## LiIn3O2 (space group R-3m)
GGA-PBEsol results
remark: doubtful
lattice constant c: 7.452 Å

## ordered In0.2Ga0.8Sb (space group R3m), -2% biaxial strain in the (0001) plane
GGA-PBEsol results
lattice constant c: 54.27 Å
theoretical density: 5.763 g/cm^3
avg. NN distance r_NN: 2.644 Å
shortest Ga–neighbor distance in the first coordination shell: 2.634 Å
maximum distance from Ga to its first-shell neighbors: 2.646 Å
(0001) out-of-plane strain: 1.042 %

## ordered Cd0.6Hg0.4Te (space group R3m), +1% biaxial strain in the (100) plane
GGA-PBE results
lattice constant c: 57.93 Å
theoretical density: 6.189 g/cm^3
avg. NN distance r_NN: 2.877 Å
shortest Cd–neighbor distance in the first coordination shell: 2.873 Å
maximum distance from Cd to its first-shell neighbors: 2.886 Å
(100) out-of-plane strain: -0.920 %

## CuCd2GaS4 (space group I-42m), -3.6% biaxial strain in the (100) plane
GGA-PBE results
lattice constant c: 10.98 Å
theoretical density: 4.630 g/cm^3
avg. NN distance r_NN: 2.371 Å
shortest S–neighbor distance in the first coordination shell: 2.318 Å
maximum distance from S to its first-shell neighbors: 2.530 Å
(100) out-of-plane strain: 4.675 %

## BaHfFe2Si2 (space group P4mm), +0.8% biaxial strain in the (100) plane
GGA-PBE results
lattice constant c: 7.918 Å
theoretical density: 6.435 g/cm^3
avg. NN distance r_NN: 2.536 Å
shortest Fe–neighbor distance in the first coordination shell: 2.309 Å
maximum distance from Fe to its first-shell neighbors: 2.807 Å
(100) out-of-plane strain: -0.340 %

## Sr2RuSnO6 (space group I4/m), -2.4% uniaxial strain along [100]
GGA-PBE results
remark: not the ground state
lattice constant c: 8.248 Å
theoretical density: 6.240 g/cm^3
avg. NN distance r_NN: 2.128 Å
shortest O–neighbor distance in the first coordination shell: 2.004 Å
maximum distance from O to its first-shell neighbors: 2.120 Å
mean lateral strain ε_lat: 0.710 %

## Sc2BiAlO6 (space group P-6m2), at 16 GPa
DFT-LDA results
remark: doubtful
lattice constant c: 11.19 Å

## Li4CoZnIn2 (space group R3m), -1.6% biaxial strain in the (10-10) plane
GGA-PBEsol results
lattice constant c: 21.40 Å
theoretical density: 5.332 g/cm^3
avg. NN distance r_NN: 2.606 Å
shortest In–neighbor distance in the first coordination shell: 2.570 Å
maximum distance from In to its first-shell neighbors: 3.234 Å
(10-10) out-of-plane strain: 0.987 %

## Bi2S3 (space group R-3m), +2% uniaxial strain along [11-20]
PBE+D3(BJ) results
lattice constant c: 27.14 Å
theoretical density: 6.678 g/cm^3
avg. NN distance r_NN: 2.774 Å
shortest S–neighbor distance in the first coordination shell: 2.726 Å
maximum distance from S to its first-shell neighbors: 2.974 Å
mean lateral strain ε_lat: -0.676 %
experimental value: unstrained Bi2S3 (bismuthinite, stibnite type, Pnma): density = 6.8081 g/cm³ (299 K, X-ray diffraction)

## LaMnRuSi2 (space group I-4m2), -1.5% uniaxial strain along [100]
GGA-PBEsol results
lattice constant c: 10.42 Å
theoretical density: 6.853 g/cm^3
avg. NN distance r_NN: 2.537 Å
shortest Si–neighbor distance in the first coordination shell: 2.383 Å
maximum distance from Si to its first-shell neighbors: 2.646 Å
mean lateral strain ε_lat: 0.503 %

## Ba2ZnN2 (space group I4/mmm), -2% biaxial strain in the (100) plane
GGA-PBEsol results
lattice constant c: 12.56 Å
theoretical density: 5.747 g/cm^3
avg. NN distance r_NN: 2.101 Å
shortest Ba–neighbor distance in the first coordination shell: 2.539 Å
maximum distance from Ba to its first-shell neighbors: 2.914 Å
(100) out-of-plane strain: 1.657 %
experimental value: unstrained Ba2ZnN2 (I4/mmm): a = 4.152, c = 13.055 Å (diffraction)

## La2SSe2 (space group P-6m2), +1.2% biaxial strain in the (10-10) plane
GGA-PBE results
lattice constant c: 9.551 Å
theoretical density: 4.376 g/cm^3
avg. NN distance r_NN: 2.935 Å
shortest S–neighbor distance in the first coordination shell: 2.674 Å
maximum distance from S to its first-shell neighbors: 2.676 Å
(10-10) out-of-plane strain: -1.265 %